trigonal CaGe2 (P-3m1, no. 164) was studied in r²SCAN, where its cell volume per atom equals 23.0 Å³/atom.
When unstrained SiO2 (amorphous) is measured, the band gap is 8.9 eV (approximate). SiO2 (Pna21) (+3% uniaxial strain along [001], other dimensions held) was studied in HSE06@PBE, where its calculated VBM–CBM gap equals 7.30 eV.
Within PBE, beta1-NiZn (-2.4% isotropic strain within the (001) plane) is found to have a lowest optical-branch frequency at the BZ center (negative for an imaginary mode) of 202.6 cm⁻¹.
rhombohedral BN5Sc4 (R-3m, no. 166) was studied in MACE-MPA-0 (machine-learned potential), where its cell volume per atom equals 10.4 Å³/atom.
As measured, As2SnZn (I-42d) has a volume of 25.04 Å³/atom (diffraction). chalcopyrite As2SnZn was studied in PET-OMat-S (machine-learned potential), where its cell volume per atom equals 26.3 Å³/atom.
Within PW91, tetragonal Bi2FeMnO6 (P4/mmm, no. 123) is found to have a net spin moment of 0.70 Bohr magnetons per atom.
Within MACE-MPA-0 (machine-learned potential), orthorhombic ordered MnP0.5As0.5 (Pmn21, no. 31) (-1.5% isotropic strain within the (001) plane) is found to have a cell volume per atom of 12.7 Å³/atom.
Within revTPSS, trigonal ordered WSe0.25Te1.75 (P3m1, no. 156) (remark: doubtful) is found to have an electron band mass of 0.52 mₑ.
As measured, Ag3Sb (Pmm2) has a formation enthalpy of 1.13 kJ/mol, or 0.002928 eV/atom (powder, EMF of galvanic cells against temperature). Within PBEsol, dyscrasite (Ag3Sb) (Pmm2, no. 25) is found to have a formation energy per atom of 0.07 eV atom⁻¹.
Within PBE, tetragonal PbScY (I4/mmm, no. 139) (cell parameters taken from YScGe) is found to have a lowest optical-branch frequency at the BZ center (negative for an imaginary mode) of 64.15 cm⁻¹.
orthorhombic ordered HfGa0.75Al0.25 (Pmmm, no. 47) was studied in rev-vdW-DF2 (remark: doubtful: it includes the strain energy of another functional's geometry), where its formation energy per atom equals -0.39 eV atom⁻¹.
A freestanding sheet of Bi4Sb2Te9 (under an in-plane biaxial strain of -1%) was studied in PBE+D3 (remark: doubtful), where its VBM depth below vacuum equals 5.07 eV.
Within r²SCAN, Ge9SnSi2 (Cm) is found to have a cell parameter a of 14.98 angstrom, a lattice constant b of 4.016 angstrom, a cell length c of 9.628 angstrom, a ρ_calc of 4.944 g/cm³, a mean NN distance of 2.441 angstrom and a ∠(a, c) of the conventional cell of 106.0 degrees.
orthorhombic Hf2KLaO6 (Amm2, no. 38) (relaxed from orthorhombic Amm2) was studied in MACE-MPA-0 (machine-learned potential), where its lowest optical-branch frequency at the BZ center (negative for an imaginary mode) equals -30.76 cm⁻¹.
In experiments on unstrained K2O (Fm-3m), the volume is 22.22 Å³/atom (diffraction). antifluorite K2O (-0.8% [111] uniaxial strain) was studied in PBEsol, where its cell volume per atom equals 21.3 Å³/atom.
Within PBE+D3(BJ), monoclinic HfSSe (C2/m, no. 12) (strained +1.2% in shear between [010] and [100]) is found to have an orientationally averaged effective hole mass (harmonic average) of 0.309 mₑ, a total energy per atom referenced to zero strain of 0.154 meV per atom and a shear stress σs of 0.215 GPa.
rhombohedral C7Nb3Ta4 (R-3m, no. 166) (-2% isotropic strain within the (0001) plane) was studied in PBE, where its DOS near EF (about ±0.4 eV) equals 0.331 states/eV per atom, its total energy per atom referenced to zero strain equals 17.93 meV per atom and its avg. in-plane stress (+ = tension) equals -13.15 GPa.
rhombohedral Co8Cu2TaTi (R3m, no. 160) (-3% [0001] uniaxial strain) was studied in MACE-MPA-0 (machine-learned potential), where its cell volume per atom equals 12.0 Å³/atom.
Within r²SCAN, rhombohedral ordered Cd0.2Hg0.8S (R3m, no. 160) (remark: doubtful: so small a gap may close between the k-points) is found to have a calculated VBM–CBM gap of 0.08 eV.
Within r²SCAN, Pb2HfZrO6 (P4/mmm) is found to have a lowest optical-branch frequency at the BZ center (negative for an imaginary mode) of -127.1 cm⁻¹.
Cd5SSe3Te (Imm2) was studied in PBE, where its electron band mass equals 0.05 mₑ.
Within AM05, cubic Ag2Li (Fd-3m, no. 227) (-1% isotropic strain within the (001) plane) is found to have a DOS near EF (about ±0.2 eV) of 0.313 states/eV per atom.
Within r2SCAN+rVV10, hexagonal AlC2Zr3 (P63/mmc, no. 194) (cell parameters taken from Ti3AlC2) is found to have a DOS near EF (about ±0.4 eV) of 0.366 states/eV per atom.
tetragonal O2PbSeSn (I4mm, no. 107) (at 9 GPa) was studied in PBEsol, where its DOS near EF (about ±0.2 eV) equals 0.296 states/eV per atom.